DFT results

ordered Mg$_{0.75}$Cd$_{0.25}$F$_2$ in P2/m, point defect $\mathrm{Vac_{F}}^{0}$ (site 3 of 4), 24-atom supercell
functional: HSE06
remark: doubtful
calculated largest E$_g$ near the Fermi energy: 3.725 eV
calculated energy gap between occupied and unoccupied states: 0.918 eV
net spin magnetization integrated over the cell: 0.998 Bohr magnetons
maximum local spin moment: 0.159 Bohr magnetons

wurtzite aluminum monophosphide in P6$_3$mc, point defect $\mathrm{Se_{P}}$, 1 of 18 replaced
functional: PW91
calculated largest E$_g$ near the Fermi energy: 1.957 eV
calculated energy gap between occupied and unoccupied states: 0.000 eV
observed: undoped AlP (zincblende, F-43m): band gap 2.43 eV (300 K, indirect)

carbon (C) in Fd$\bar{3}$m, point defect $\mathrm{F_{i}}^{0}$, 54-atom supercell
functional: PBEsol
calculated largest E$_g$ near the Fermi energy: 2.991 eV
calculated energy gap between occupied and unoccupied states: 0.000 eV
observed: C (diamond, Fd-3m): band gap 5.47 eV (undoped)

InAl3O6 in R3, N substituting for O (3-fold site), 16.7% N
functional: PBE0
remark: doubtful
calculated largest E$_g$ near the Fermi energy: 3.259 eV

NaInS2 in R-3m
functional: PBEsol
calculated largest E$_g$ near the Fermi energy: 1.799 eV
calculated energy gap between occupied and unoccupied states: 1.799 eV
observed: band gap 2.3 eV

silicon(IV) oxide (SiO$_2$) in Ima2, point defect $\mathrm{Vac_{O}}^{0}$ (site 3 of 3), 36-atom supercell
functional: HSE06@PBE
calculated largest E$_g$ near the Fermi energy: 6.619 eV
calculated energy gap between occupied and unoccupied states: 6.619 eV
observed: undoped SiO2 (phase not stated): band gap 9.0 eV (indirect)

ordered W$_{0.25}$Mo$_{0.75}$S$_2$ in Imm2
functional: PBEsol
calculated largest E$_g$ near the Fermi energy: 0.858 eV
calculated energy gap between occupied and unoccupied states: 0.858 eV

willemite-II trisilicon tetranitride in I$\bar{4}$3d, point defect $\mathrm{Vac_{N}}^{0}$, 28-atom supercell
functional: PBEsol+D3
calculated largest E$_g$ near the Fermi energy: 1.784 eV
calculated energy gap between occupied and unoccupied states: 0.000 eV
observed: undoped Si3N4 (amorphous): band gap 5.0 eV (298 K)

sodium ferrate(VI) (Na$_2$FeO$_4$) in Cmcm, point defect $\mathrm{Vac_{O}}^{0}$ (4-fold site), 28-atom supercell
functional: HSEsol
calculated largest E$_g$ near the Fermi energy: 2.018 eV
calculated energy gap between occupied and unoccupied states: 2.018 eV
net spin magnetization integrated over the cell: 8 Bohr magnetons
maximum local spin moment: 1.617 Bohr magnetons

cadmium monosulfide (CdS) in R3m, at a (111) biaxial strain of -0.75%
functional: PBEsol
calculated largest E$_g$ near the Fermi energy: 1.008 eV
calculated energy gap between occupied and unoccupied states: 1.008 eV
observed: unstrained CdS (P63mc): band gap 2.4 eV (295 K)

ordered Cd$_{0.5}$Hg$_{0.5}$Cl$_{0.75}$I$_{1.25}$ in Pmm2
functional: PBE+D3
calculated largest E$_g$ near the Fermi energy: 1.181 eV
calculated energy gap between occupied and unoccupied states: 1.181 eV

Sb$_2$AsNF in C2/m, point defect $\mathrm{F_{i}}^{0}$, 30-atom supercell
functional: r2SCAN
calculated largest E$_g$ near the Fermi energy: 0.340 eV
calculated energy gap between occupied and unoccupied states: 0.000 eV

Ca$_3$BAsO$_3$ in P6$_3$/mmc
functional: PBE
calculated largest E$_g$ near the Fermi energy: 2.223 eV
calculated energy gap between occupied and unoccupied states: 2.223 eV

rhombohedral bismuth iron oxide in R3c
functional: optB88-vdW
calculated largest E$_g$ near the Fermi energy: 0.896 eV
calculated energy gap between occupied and unoccupied states: 0.896 eV

Al$_5$GaN$_6$ in R3, point defect $\mathrm{C_{N}}$ (site 4 of 4), x_C = 4.17%
functional: HSE06@PBE
calculated largest E$_g$ near the Fermi energy: 3.232 eV
calculated energy gap between occupied and unoccupied states: 1.420 eV
net spin magnetization integrated over the cell: 1 Bohr magnetons
maximum local spin moment: 0.178 Bohr magnetons

ordered BaZr$_{0.5}$Ti$_{0.5}$O$_3$ in Fm$\bar{3}$m
functional: HSE06
calculated largest E$_g$ near the Fermi energy: 3.910 eV
calculated energy gap between occupied and unoccupied states: 3.910 eV
observed: BaZr0.5Ti0.5O3 (alloy, Pm-3m): band gap 3.3 eV (diffuse reflectance)

ScLa$_3$O$_6$ in Amm2
functional: LDA
calculated largest E$_g$ near the Fermi energy: 3.519 eV
calculated energy gap between occupied and unoccupied states: 3.519 eV

CaLi$_2$GeSO$_3$ in Cm
functional: HSE06@PBE
calculated largest E$_g$ near the Fermi energy: 5.016 eV
calculated energy gap between occupied and unoccupied states: 5.016 eV

Al2O3 in R3m
functional: HSE06@PBE
calculated largest E$_g$ near the Fermi energy: 5.959 eV
calculated energy gap between occupied and unoccupied states: 5.959 eV
observed: Al2O3 (corundum, R-3c): band gap 9.1 eV (300 K, normal-incidence specular reflectance)

MnCr2S4 in I41/amd, In substituting for Mn, 1 in 4
functional: r²SCAN0
remark: doubtful: the moment doesn't fit the electron count, so bands are partly filled on this k-mesh
calculated largest E$_g$ near the Fermi energy: 1.655 eV
calculated energy gap between occupied and unoccupied states: 0.000 eV
net spin magnetization integrated over the cell: 9.5 Bohr magnetons
maximum local spin moment: 4.458 Bohr magnetons

WSSe in P3m1, point defect $\mathrm{Sb_{Se}}$ (site 2 of 4), 1 of 12 replaced
functional: HSEsol
calculated largest E$_g$ near the Fermi energy: 0.637 eV
calculated energy gap between occupied and unoccupied states: 0.000 eV
observed: WSSe (P3m1): optical gap 1.89 eV (film, 1 layer, 4 K, reflectance contrast and photoluminescence)

Ga$_3$PAs$_2$ in P3m1, (0001) biaxial strain ε = -0.75% (a {111} plane of the underlying cubic structure)
functional: HSE06@PBE
calculated largest E$_g$ near the Fermi energy: 1.386 eV
calculated energy gap between occupied and unoccupied states: 1.386 eV

AlBaBO$_3$F$_2$ in P$\bar{6}$2c
functional: r2SCAN
calculated largest E$_g$ near the Fermi energy: 7.234 eV
calculated energy gap between occupied and unoccupied states: 7.234 eV
observed: optical gap 7.52 eV (UV absorption edge)

ordered Ga$_{1.5}$Al$_{0.5}$O$_3$ in R3, point defect $\mathrm{Si_{Al}}$, 1 of 4 replaced
functional: PBEsol
calculated largest E$_g$ near the Fermi energy: 2.589 eV
calculated energy gap between occupied and unoccupied states: 0.000 eV
observed: Ga1.5Al0.5O3 (alloy, monoclinic beta, C2/m): band gap 5.15 eV (film, XPS energy loss onset)